Simulation summary

formula  symmetry  functional  cell volume per atom [A^3/atom]  measured
C14H10Al2Cl4O4  P-1  vdW-DF3-opt2  12.9  volume 13.42 Å³/atom (100 K, diffraction)